Computed values

According to r2SCAN, MnCoGe4 in I4/m, No. 87 has a largest local moment of 3.58 μ_B, a magnetic polarization J of 0.12 T, an absolute spin polarisation at the Fermi level of 34 % and an energy of the lowest non-ferromagnetic order relative to the ferromagnetic state of -67 meV per magnetic atom.
According to the Boltzmann equation for a metal (on r²SCAN's electron-phonon coupling, with PBEsol's spin-orbit correction), Sc3SnO in P4/mbm has a r2SCAN electron mean free path at 300 K, including any spin-orbit correction of 3.6 nm, an intrinsic (phonon-limited) resistivity ρ at 300 K of 71.76 micro-ohm cm, a line resistivity at 8 nm linewidth and 300 K (square cross-section, r2SCAN with any spin-orbit coupling correction) of 67.6 micro-ohm cm, a Drude relaxation time at 300 K (r2SCAN, with any spin-orbit correction) of 12.5 fs, a maximum-to-minimum directional resistivity ratio from r2SCAN with any spin-orbit coupling correction of 1.77 and an electrical resistivity due to phonon scattering at 300 K in the direction of highest conductivity (r²SCAN plus any spin-orbit coupling correction) of 51.01 micro-ohm cm.
According to r²SCAN+rVV10, CrVO4-type thallic phosphate has a total magnetic moment per atom of 0.00 μB per atom.
At the r2SCAN level, Ca4Rh3 (110) in C2/c, No. 15 shows a specific surface energy of 0.74 J m-2.
According to r2SCAN, niobium hemicarbide (Nb2C) in Pnma, No. 62 has a line resistivity at 8 nm linewidth and 300 K (square cross-section, r2SCAN with any spin-orbit coupling correction) of 66.9 micro-ohm cm, a Drude relaxation time at 300 K (r2SCAN, with any spin-orbit correction) of 26.8 fs, a phonon-limited resistivity at 77 K from the Ziman formula (r2SCAN, including any spin-orbit correction) of 3.74 micro-ohm cm, a plasma energy ħω_p calculated with r2SCAN, including any SOC shift of 2.24 eV, a relative increase in electron-phonon resistivity with temperature at 300 K in r²SCAN (spin-orbit correction included, if any) of 0.417 % per K and a maximum-to-minimum directional resistivity ratio from r2SCAN with any spin-orbit coupling correction of 1.40.
According to r2SCAN, Pd3Cu13 in Amm2, No. 38 has a G of 54 GPa and a modulus of elasticity of 145 GPa.
According to r2SCAN, the (210) surface of zinc-blende CuCl in F-43m (remark: perhaps lowered by a distortion) has a specific surface energy of 0.13 J m-2.
At the r²SCAN+rVV10 level, Pb3SnTe4 (111) in P4/mmm, No. 123 shows a specific surface energy of 0.37 J m-2.
According to r²SCAN+rVV10, AlGe2As in I-42d, No. 122 has a smallest zone-centre mode Grüneisen parameter γi (ω > 50 cm⁻¹) of -1.83, a mode Grüneisen parameter of the highest-frequency zone-center phonon of 1.07, a pressure-induced shift rate of the highest-frequency Raman peak of 5.93 cm⁻¹ per GPa, a slope of wavenumber versus pressure for the highest mode at the Brillouin zone centre of 5.93 cm⁻¹ per GPa, a frequency of the highest optical mode at q = 0 neglecting LO–TO splitting of 373 cm-1 and a bulk modulus from hydrostatic compression of 68 GPa.
At the r2SCAN level, Ni2MnGa in Fm-3m, No. 225 shows a ΔHf of -0.38 eV per atom. In the lab, it shows a formation enthalpy of -119.2 kJ/mol (298 K, direct reaction calorimetry).
At the r²SCAN with independent particles and HSE06's gap, where absorption reaches 1 per μm level, BaGa2As2 in P2_1/c, No. 14 (remark: by direct transitions alone, 0.21 eV above the indirect gap) shows a photon energy at which the absorption coefficient reaches 1 μm⁻¹ of 1.95 eV.
According to r2SCAN, Ta4Mo in I4/mmm, No. 139 has a bulk modulus B0 of 215 GPa.
At the r2SCAN level, NiPdSi2 in P2_1/m, No. 11 shows a density ρ of 6.86 g/cm³, a decomposition energy (negative if stable) of 38 meV/atom, an E_coh of 4.99 eV per atom and a DOS(EF) of 0.32 per eV per atom.
At the PBEsol level, Sc3GeN in P4/mbm, No. 127 shows a bulk modulus B0 of 124 GPa.
According to r²SCAN+rVV10, Cu(NH3)Cl (111) in I2_13, No. 199 has a specific surface energy of 0.25 J m-2.
According to BSE on r²SCAN, Y2O2(O2) in C2/m, No. 12 (element: O, site: O2) has an energy of the first O K-edge peak below the conduction band minimum (BSE) of 4.5 eV and an O K-edge XLD of 16.13 Mb.